mercury telluride HgTe (P3221), -0.5% biaxial strain in the (0001) plane; DFT (r2SCAN) (remark: without LO-TO splitting); top optical phonon 176 cm-1; vs measured: HgTe (zinc blende, F-43m): highest zone-centre phonon 116 cm⁻¹ (film, 1.5 K, resonant Raman scattering)
CsCl-type RuSi (Pm-3m); DFT (PBEsol); bulk modulus 278 GPa
lithium magnesium manganese oxide Li2MgMn3O8 (R-3m), -0.8% biaxial strain in the (0001) plane; DFT (PBEsol); net moment 0.64 μB/atom; vs measured: Li2MgMn3O8 (P4332): net moment 0.643 μB/atom (roughly, at 1.8 K, by magnetisation measurements, on a polycrystal)
RbSn2AsBr2 (P-6m2); DFT (PBEsol); density 4.972 g/cm³; mean distance to the nearest neighbour 3.110 Å; lattice constant a 4.194 Å; lattice constant c 12.23 Å; mean distance from the Rb site to its 6 nearest neighbours 3.313 Å
SrIrCd4 intermetallic (Pmma); PET-MAD-S 1.6 (machine-learned potential) (remark: without LO-TO splitting); top optical phonon 197 cm-1
Sn3Se4Te2 (P-3m1); DFT (PBE) (remark: doubtful); density of states within about 0.2 eV of the Fermi level 0.305 states/eV per atom
hexagonal close-packed Re; DFT (r2SCAN); density of states within about 0.2 eV of the Fermi level 0.802 states/eV per atom; mean Fermi velocity 5.739 10⁵ m/s
In3Ga2Sb3As2 (Imm2); PET-OMAD-S (machine-learned potential); energy of formation -0.13 eV/atom
W3MoS6Te2 (Pm); r²SCAN+D3(BJ); hole mass (harmonic mean over directions) 0.860 m_e
molybdenum rhenium sulfide MoReS4, sheet, -0.5% uniaxial strain in its plane, at right angles to a shortest lattice vector; MS2; density of states within about 0.2 eV of the Fermi level 0.541 states/eV per atom
zinc-blende AlP (F-43m); B3PW91; computed smallest direct gap 4.453 eV; vs measured: smallest direct gap 3.62 eV (zincblende, 300 K, excitonic gap, photoluminescence)
HfSiC2 (R3m); rSCAN; computed smallest direct gap 1.586 eV
Tl3AsSe2S (Cm), +1.6% uniaxial strain along [001]; DFT (r2SCAN) (remark: doubtful); mean electronic relative permittivity 9.011; long-wavelength refractive index (mean over directions) 3.002
cubic KCaF3; WC; mean electron mass 0.57 m_e
LiIrAl2 intermetallic (Fm-3m); DFT (PBEsol); volume 13.5 Å³/atom; vs measured: volume 13.54 Å³/atom (diffraction)
Mn6GaSn intermetallic (P-6m2), +0.8% uniaxial strain along [0001]; MACE-MPA-0 (machine-learned potential); energy relative to the unstrained cell 0.365 meV/atom; uniaxial stress, positive in tension 1.095 GPa
FeNiAsBr (P3m1); DFT (PBEsol); volume 16.0 Å³/atom
tantalum niobium oxide TaNbO5 (Pm), +1.6% biaxial strain in the (001) plane; DFT (r2SCAN); computed band gap 1.93 eV
indium gallium aluminum phosphide InGaAlP3 (Imm2), +3% biaxial strain in the (001) plane, other dimensions held; DFT (PBE); hole mass (harmonic mean over directions) 0.189 m_e; energy relative to the unstrained cell 19.39 meV/atom; mean in-plane stress, positive in tension 4.250 GPa
Mo2SSe3, sheet, +0.8% uniaxial strain along a shortest lattice vector; DFT-LDA (remark: doubtful); ionization energy 5.38 eV
GeSi2O6 (C222), +3% uniaxial strain along [010]; DFT (PBEsol); energy relative to the unstrained cell 3.447 meV/atom; uniaxial stress, positive in tension 2.656 GPa
Ge3Si3N8 (C2), -1.2% biaxial strain in the (010) plane; DFT (PBE); energy relative to the unstrained cell 3.008 meV/atom; mean in-plane stress, positive in tension -3.674 GPa
Hf2N2O (P2); SevenNet-l3i5+D3(BJ) (machine-learned potential); volume 12.4 Å³/atom
scandium lutetium oxide ScLuO3 (R32); r²SCANh; computed band gap 5.86 eV